First-principles data

vdW-DF-C09 gives Y4Au3Li [P4/mmm] ((001) biaxial strain, ε = +2.4%) a DOS near EF (about ±0.2 eV) of 0.736 states/eV per atom, a total energy per atom referenced to zero strain of 10.28 meV atom⁻¹ and a mean biaxial stress (tension positive) of 2.884 GPa.

MS2 predicts that ordered AlAs0.5Sb0.5 [P-4m2] has a V/N of 26.0 Å3/atom.

AM05 gives Cu4Sn [I4/m] a V/N of 13.3 Å3/atom.

HSE06 predicts that Be2Zn [Fd-3m] has a formation enthalpy of 0.06 eV per atom.

PBEsol gives ordered BaAs1.25P1.75 [P1] a shear sound speed (polycrystalline) of 2.148 km/s and an elastic-constant Debye temperature TD of 241.2 K.

PBEsol on HSE06 bands + spin-orbit coupling predicts that tetragonal lead titanate [P4mm] has a directionally averaged hole mobility at 300 K of 61.73 cm²/(V s), a hole drift mobility μp (⊥ c, T = 300 K) of 77.16 cm²/(V s) and a μh,c (300 K) of 30.89 cm²/(V s).

MACE-MPA-0 (machine-learned potential) gives MgAs2O6 [C2/m] a G_Hill of 37.07 GPa, an E_Hill of 89.68 GPa, a Hill-averaged Poisson ratio of 0.210, a longitudinal sound velocity vl (polycrystalline) of 5.121 km/s, a shear sound speed (polycrystalline) of 3.104 km/s and an elastic-constant Debye temperature TD of 434.8 K.

HSE06 predicts that Sc6InN7 [Immm] has a V/N of 11.5 Å3/atom.

PBEsol gives barium cyanamide [C2/m] a V/N of 19.9 Å3/atom.

HSE06 gives bismuth-I ((11-20) biaxial strain, ε = -1.6%) a V/N of 35.2 Å3/atom. When unstrained Bi (R-3m) is measured, the volume is 35.38 Å³/atom (diffraction).

r²SCAN predicts that β-ZrSi [Cmcm] has a longest Si bond length in the first coordination shell of 2.911 Å.

PBEsol predicts that alpha-calcium fluoride (remark: doubtful: two programs disagree under PBEsol) has a mean κ_lat (T = 300 K) of 9.528 W/(m K) and an orientation-averaged phonon thermal conductivity at 300 K for isotopically pure material of 9.575 W/(m K). Measurements on it find a thermal conductivity of 9.71 W/(m K) (cubic, single crystal, 309 K).